Simulation summary

| crystal | space group | system | theory | remark | ionization potential (IP) [eV] | lab value |
|---|---|---|---|---|---|---|
| (0001)-oriented rhombohedral ZnMn3O7 surface | R-3, rhombohedral | Zn termination above 7 O, from the bulk band edges | HSE06 | - | 8.46 | - |
| Ba4Mg(CN2)4F2 | P21/c | (010) surface, ending in half a plane of N over 2 Ba, from the bulk band edges | HSE06 | - | 5.31 | - |
| (10-1)-oriented triclinic CuSnF6 surface | P-1, triclinic | half a layer of F termination above 2 F and CuSn, from the bulk band edges | r2SCAN | - | 8.02 | - |
| SnNb(PO4)3 | R3c | (11-20) surface, ending in 4 O over P and 2 P, from the bulk band edges | HSE06 | - | 11.81 | - |
| (100)-oriented orthorhombic TcP3 surface | Pnma, orthorhombic | P termination above Tc, from the bulk band edges | HSE06 | - | 5.48 | - |
| (111)-oriented orthorhombic SrPdO3 surface | C222_1, orthorhombic | SrO2 termination above Pd, from the bulk band edges | HSE06 | - | 6.32 | - |
| (001)-oriented triclinic BaFe2(PO4)2 surface | P1, triclinic | Fe termination above O, from the bulk band edges | HSE06 | - | 5.54 | - |
| (311)-oriented orthorhombic Ba2ZnF6 surface | Cmce, orthorhombic | half a layer of F termination above 2 F and 2 F, from the bulk band edges | r2SCAN | - | 7.36 | - |
| alpha-PbO2-type SnO2 | Pbcn | (010) surface, ending in 2 O over Sn, from the bulk band edges | HSE06 | - | 8.75 | SnO2 (rutile, P42/mnm): ionisation energy 8.5 eV |
| (110)-oriented monoclinic MgSi16O32 surface | P2/m, monoclinic | Si (out of Si2O3) termination above SiO3 (out of Si2O3) and O, from the bulk band edges | r2SCAN | - | 4.99 | - |
| (210)-oriented cubic MgCd7Te8 surface | F-43m, cubic | half a layer of Te termination above 4 Cd, from the bulk band edges | r2SCAN+rVV10 | - | 6.06 | - |
| (01-12)-oriented calcite-type aluminium orthoborate surface | - | half a layer of BO termination above O, from the bulk band edges | r2SCAN | - | 8.86 | - |
| (10-1)-oriented monoclinic Y2FeCrO6 surface | P2_1/c, monoclinic | 2 O termination above O, from the bulk band edges | r2SCAN+U | - | 5.22 | - |
| BaCaAs2 | P-6m2 | (0001) surface, ending in half a plane of Ba over As, from the bulk band edges | HSE06 | The ionisation energy lies outside the usual range, so it may be wrong | 1.46 | - |
| (10-10)-oriented rhombohedral La4Ge3S12 surface | R3c, rhombohedral | S termination above Ge, from the bulk band edges | HSE06 | - | 6.58 | - |
| thenardite (anhydrous sodium sulfate) | - | (010)-oriented surface, 2 O termination above Na, from the bulk band edges | r2SCAN | - | 7.47 | - |
| (001)-oriented triclinic BiZn2VO6 surface | P-1, triclinic | O (out of VO2) termination above VO (out of VO2) and O, from the bulk band edges | HSE06 | - | 8.45 | - |
| Ba2CrNbO6 | P63/mmc | (11-22) surface, ending in O (out of BaO3) over half a plane of BaO, O, Nb, BaO2 (out of BaO3), Cr, BaO3, Cr, BaO3, Nb, O, BaO, O, Nb, BaO3 and Cr, from the bulk band edges | r2SCAN+U | - | 4.68 | - |
| (110)-oriented orthorhombic Ca3Ti2O7 surface | Cmc2_1, orthorhombic | O (out of CaO) termination above Ca (out of CaO) and O, from the bulk band edges | r2SCAN | - | 6.14 | - |
| La2MgRuO6 | R-3 | (0001) surface, ending in half a plane of Mg over LaO3, from the bulk band edges | r2SCAN | - | 2.86 | - |
| (010)-oriented orthorhombic La2Zn2O5 surface | Pnma, orthorhombic | half a layer of O termination above La, from the bulk band edges | HSE06 | - | 5.22 | - |
| (001)-oriented tetragonal Ba2TbNbO6 surface | I4/m, tetragonal | O termination above 2 Ba, from the bulk band edges | r2SCAN | 4f levels left out | 4.19 | - |
| vlodavetsite (Ca2Al(SO4)2ClF2·4H2O) | - | (100)-oriented surface, O termination above O2H2, from the bulk band edges | HSE06 | - | 8.56 | - |
| (0001)-oriented rhombohedral PbSnTe2 surface | R-3m, rhombohedral | half a layer of Sn termination above Te, from the bulk band edges | r2SCAN+rVV10 | - | 4.30 | - |